As2BrISe2 (#6) was studied in rVV10, where its atomic volume equals 29.1 Å^3/atom.

Within PET-OMAD-S (machine-learned potential), rock salt MgSe (#225) is found to have a Debye temperature from elastic wave velocities of 382.1 K.

Within r²SCAN+SOC, AsCa4Cu4Sb3 (#107) is found to have an atomic volume of 22.1 Å^3/atom.

Within DFT (PBEsol), CrMoIr8 intermetallic (#83) (remark: without LO-TO splitting) is found to have a highest Γ-point phonon frequency of 235 1/cm.

Within HSE12, V2Ru3Zn intermetallic (#123) (-1.6% uniaxial strain along [001]) is found to have an E_strained − E_unstrained of 3.302 meV/atom and a uniaxial stress (+ tensile, − compressive) of -4.976 GPa.

Within HSE06 hybrid DFT, Al2Ga2AsSb3 (Pmm2) is found to have a maximum zone-centre vibrational frequency of the computational cell of 341.9 1/cm and an excess enthalpy over a mechanical mixture of Pmm2 Ga4AsSb3 and Pmm2 Al4AsSb3 of 3.571 meV/atom.

Within DFT (PBEsol), Mn2FeCoAl8 intermetallic (#139) is found to have a K0 of 148 GPa.

Within HSE06 hybrid DFT, silver copper aluminum selenide (AgCuAl2Se4) (#82) (remark: without LO-TO splitting) is found to have a highest Γ-point phonon frequency of 369 1/cm.

Within HISS, Hg6S2SeTe3 (#1) is found to have a calculated direct gap Eg,dir of 0.307 eV.

CsRbK2ZnAs2 (R3m) was studied in DFT (PBEsol), where its minimum optical phonon frequency ω_min at the Γ point (imaginary modes negative) equals 29.58 1/cm.

Sr2SiGeO6 (P21) was studied in PBEsol+D3(BJ), where its calculated band-gap energy equals 3.95 eV.

Within DFT (PBEsol), Al3Co4Ni2Pt2Si (#42) is found to have a polycrystalline Poisson's ratio ν (Hill average) of 0.420, a longitudinal wave velocity of the polycrystalline aggregate of 4.714 km s⁻¹, a polycrystalline shear wave velocity of 1.746 km s⁻¹ and a Debye temperature from elastic wave velocities of 247.6 K.

Al2AsSb (#160) (+2% uniaxial strain along [0001]) was studied in TPSSh, where its calculated band-gap energy equals 1.13 eV.

Within DFT-LDA, Ge3N8Si2Sn (#6) is found to have an atomic volume of 11.9 Å^3/atom.

Ir3Na3S5Se (#8) was studied in r2SCAN meta-GGA (remark: doubtful), where its direction-averaged hole mass mh (harmonic mean) equals 0.948 m_0.

baddeleyite-type NbNO (P21/c) (+1.5% biaxial strain in the (010) plane) was studied in OFR2, where its atomic volume equals 10.8 Å^3/atom. In the lab, unstrained NbNO (P21/c) shows a volume of 10.65 Å³/atom (diffraction).

Ti3Pt2Al intermetallic (#123) was studied in DFT (PBEsol), where its N(E) within ~0.2 eV of EF equals 1.000 states/eV per atom, its Hill shear modulus equals 88.66 GPa, its Hill Young's modulus EH equals 227.1 GPa, its c11 equals 292.7 GPa, its c12 equals 101.7 GPa and its c13 equals 124.8 GPa.

rubidium cesium sulfide (RbCsS) (#129) was studied in SevenNet-0+D3(BJ) (machine-learned potential), where its Hill shear modulus equals 5.42 GPa, its Hill Young's modulus EH equals 14.57 GPa, its c11 equals 19.57 GPa, its c12 equals 13.75 GPa, its c13 equals 9.81 GPa and its c33 equals 36.90 GPa.

Within r2SCAN meta-GGA, aluminum phosphide (AlP) (#136) (+1.5% uniaxial strain along [001]) is found to have an E_strained − E_unstrained of 2.035 meV/atom and a uniaxial stress (+ tensile, − compressive) of 2.023 GPa.

AgAsIn2S2 (#119) was studied in DFT-LDA, where its formation energy from the elements equals -0.37 eV/atom.

Within r2SCAN meta-GGA, AsBaCoO6 (#149) is found to have an atomic volume of 13.4 Å^3/atom.

PtSSe (#10) was studied in r²SCAN+D3(BJ), where its atomic volume equals 20.6 Å^3/atom.

WP2 (C2/m) (+3% biaxial strain in the (100) plane, other dimensions held) was studied in DFT-LDA, where its N(E) within ~0.2 eV of EF equals 0.324 states/eV per atom.

Within HSE06+D3, zirconium platinum sulfide (Zr2PtS6) (#164) is found to have an atomic volume of 21.6 Å^3/atom.